At the DFT-PBE level, wurtzite ClCu shows a cell volume per atom of 19.9 Å³ per atom. Experiment gives it a volume of 21.25 Å³/atom (diffraction).
According to rev-vdW-DF2, PtSe2Te2V [#156] has a cell volume per atom of 23.3 Å³ per atom.
At the DFT (LDA) level, GeN4Si2 [#160] (under 7.5 GPa) shows a cell volume per atom of 8.5 Å³ per atom.
According to MACE-MPA-0 (machine-learned potential), MnPt3 [P4/mmm] (remark: not the ground state) has a cell volume per atom of 15.2 Å³ per atom. In the lab, MnPt3 (Pm-3m) shows a volume of 14.80 Å³/atom (diffraction).